Computed values

PBE gives GaAl2Sb3 (P3m1) (-2.4% uniaxial strain along [0001]) a cell length a of 4.428 Å, a lattice constant c of 10.51 Å, a ρ of 4.552 g cm⁻³, a mean nearest-neighbour distance of 2.662 Å, a shortest center-to-vertex distance in the Ga coordination polyhedron of 2.658 Å and a first-shell Ga bond distance (max.) of 2.692 Å.
r2SCAN predicts that WN (P63mc) has a cell length a of 2.904 Å, a lattice constant c of 6.441 Å, a ρ of 13.97 g cm⁻³, a mean nearest-neighbour distance of 1.998 Å, a shortest center-to-vertex distance in the N coordination polyhedron of 1.998 Å and a first-shell N bond distance (max.) of 2.075 Å. As measured, WN (phase not stated) has a density of 15940 kg/m³, or 15.94 g/cm³.
PBEsol gives Al3PAs2 (I-4m2) a cell length a of 3.968 Å, a lattice constant c of 16.82 Å, a ρ of 3.282 g cm⁻³ and a mean nearest-neighbour distance of 2.420 Å.
rev-vdW-DF2 predicts that a sheet of Pt3Se4Te2 has a cell length a of 3.866 Å, a mean nearest-neighbour distance of 2.590 Å and a vertical height h between the lowest and highest atoms of 13.00 Å.
PBE+D3(BJ) predicts that AuInSSe (Pmm2) has a cell length a of 4.204 Å, a lattice parameter b of 4.270 Å, a lattice constant c of 4.992 Å, a ρ of 7.836 g cm⁻³ and a mean nearest-neighbour distance of 2.642 Å.
PBE predicts that orthorhombic HfTa₂NbC₄ (hafnium tantalum niobium carbide) (Cmmm, orthorhombic) (+3% uniaxial strain along [100]) has a cell length a of 6.581 Å, a lattice parameter b of 8.995 Å, a lattice constant c of 3.160 Å, a ρ of 12.10 g cm⁻³, a mean nearest-neighbour distance of 2.245 Å and a shortest center-to-vertex distance in the Hf coordination polyhedron of 2.264 Å.
PBE gives monoclinic Co₂SbAsS₂ (P2₁, monoclinic) (+1.6% biaxial strain in the (001) plane) a cell length a of 5.807 Å, a lattice parameter b of 5.812 Å, a lattice constant c of 5.695 Å, a ρ of 6.544 g cm⁻³, a mean nearest-neighbour distance of 2.352 Å and a shortest center-to-vertex distance in the As coordination polyhedron of 2.398 Å.
LDA predicts that TiO2(B) (C2/m) (-1.5% biaxial strain in the (001) plane) has a cell length a of 11.89 Å, a lattice parameter b of 3.649 Å, a lattice constant c of 6.546 Å, a ρ of 3.898 g cm⁻³, a mean nearest-neighbour distance of 1.828 Å and a shortest center-to-vertex distance in the Ti coordination polyhedron of 1.758 Å. Experiment gives TiO2 (C2/m) a = 12.197, b = 3.754, c = 6.535 Å (on the paper's own axes). Experiment gives unstrained TiO2 (TiO2(B), monoclinic, C2/m) a density of 3.73 g/cm³.
PBE gives MoPt2Si3 (Pmc21) (-0.75% uniaxial strain along [001]) a cell length a of 3.525 Å, a lattice parameter b of 9.251 Å, a lattice constant c of 5.483 Å, a ρ of 10.59 g cm⁻³, a mean nearest-neighbour distance of 2.450 Å and a shortest center-to-vertex distance in the Si coordination polyhedron of 2.401 Å. Measurements on MoPt2Si3 (Pmc21) find a = 3.484, b = 9.151, c = 5.482 Å (293 K, diffraction, on the paper's own axes).
PBEsol predicts that cubic CaHoPd₂ intermetallic (Fm3̄m, cubic) (remark: not the ground state) has a cell length a of 6.922 Å, a ρ of 8.369 g cm⁻³, a mean nearest-neighbour distance of 2.997 Å, a shortest center-to-vertex distance in the Ho coordination polyhedron of 2.997 Å and a first-shell Ho bond distance (max.) of 2.997 Å.
r2SCAN predicts that tetragonal LiCdH₂ (lithium cadmium hydride) (P4/mmm, tetragonal) (at 5 GPa) has a cell length a of 3.849 Å, a lattice constant c of 2.905 Å, a ρ of 4.682 g cm⁻³, a mean nearest-neighbour distance of 2.046 Å, a shortest center-to-vertex distance in the Cd coordination polyhedron of 1.925 Å and a first-shell Cd bond distance (max.) of 1.925 Å.
PBEsol predicts that rhombohedral diindium trioxide (R3̄c, rhombohedral) (at 15 GPa) has a cell length a of 5.410 Å, a lattice constant c of 13.85 Å, a ρ of 7.877 g cm⁻³ and a mean nearest-neighbour distance of 2.071 Å. Measurements on In2O3 (R-3c) at ambient pressure find a = 5.483, c = 14.493 Å (powder XRD). Measurements on In2O3 (α, corundum, R-3c) at ambient pressure find a density of 7.3115 g/cm³.
rev-vdW-DF2 predicts that trigonal GeBi₄Te₇ (P3̄m1, trigonal) (at 4 GPa) has a cell length a of 4.280 Å, a lattice constant c of 23.13 Å, a ρ of 8.155 g cm⁻³ and a mean nearest-neighbour distance of 3.028 Å. In experiments on GeBi4Te7 (hexagonal, P-3m1) at ambient pressure, the density is 7.61 g/cm³. In experiments on GeBi4Te7 (trigonal, P-3m1) at ambient pressure, a = 4.348 Å.
r2SCAN gives trigonal NbTi₂W₃N₆ (niobium titanium tungsten nitride) (P3m1, trigonal) (at 10 GPa) a cell length a of 2.842 Å, a lattice constant c of 16.83 Å, a ρ of 11.62 g cm⁻³, a mean nearest-neighbour distance of 2.146 Å, a shortest center-to-vertex distance in the Ti coordination polyhedron of 2.107 Å and a first-shell Ti bond distance (max.) of 2.110 Å.
PBE gives monoclinic SnGeSi (Cm, monoclinic) a cell length a of 15.67 Å, a lattice parameter b of 4.166 Å, a lattice constant c of 10.08 Å, a ρ of 4.605 g cm⁻³, a mean nearest-neighbour distance of 2.516 Å and a β angle of the conventional unit cell of 105.8 °.
PBEsol gives a 2D slab of HfZrVSe₆ (hafnium zirconium vanadium selenide) a cell length a of 4.127 Å, a mean nearest-neighbour distance of 2.671 Å, a vertical height h between the lowest and highest atoms of 10.80 Å, a shortest center-to-vertex distance in the Se coordination polyhedron of 2.569 Å and a first-shell Se bond distance (max.) of 2.971 Å.